Calculated properties

TaPd2 (C2/m, monoclinic) by WC -> DOS within ~0.4 eV of EF 0.593 states/eV per atom
Ta3Se (Pm-3n, cubic) by PET-OMat-S (machine-learned potential) (remark: without LO-TO splitting) -> ω_max(Γ) 240 cm-1
Ga (Cmcm, orthorhombic), under an applied pressure of 6 GPa by DFT-r2SCAN (remark: without LO-TO splitting) -> ω_max(Γ) 220 cm-1 [lab value: Ga (Cmce) at ambient pressure: highest zone-centre phonon = 246 cm⁻¹ (Raman scattering)]
Mg2Pd3Sn (P-3m1) by OFR2 -> E_f -0.7 eV per atom
HfIrRhIn (I-4m2, tetragonal) by DFT-HSE06 -> lowest zone-centre optic mode frequency (negative when imaginary) 124.0 cm-1
FeCo2Pt (P4/mmm, tetragonal) by DFT-PBEsol -> longitudinal sound speed in the polycrystalline material 5.410 km/s, aggregate shear-wave velocity VS 2.957 km/s, Debye characteristic temperature from elastic data 429.4 K
Cu2AlBS4 (I-4, tetragonal) by PET-OMAD-S (machine-learned potential) -> E_f -0.6 eV per atom
Rb2Li2Cd2SeS3 (C2, monoclinic) by DFT (LDA) (remark: doubtful: it includes the strain energy of another functional's geometry) -> RbLiCdS2–RbLiCdSe2 mixing energy (I-4m2 endmembers as reference) 2.816 meV atom⁻¹
NbTiS3Te (P3m1) by rVV10 -> elastic tensor component C33 55.38 GPa, elastic tensor component C44 8.39 GPa, Hill-averaged Poisson ratio 0.327
CdZnSn2As4 (I-4, tetragonal) by DFT-HSE06 -> CBM effective mass 0.03 m0
TaVN2 (P-6, hexagonal) by DFT-PBEsol -> bulk modulus 318 GPa
Ta2MoIr (P4/mmm, tetragonal) by PET-OMat-S (machine-learned potential) -> bulk modulus 240 GPa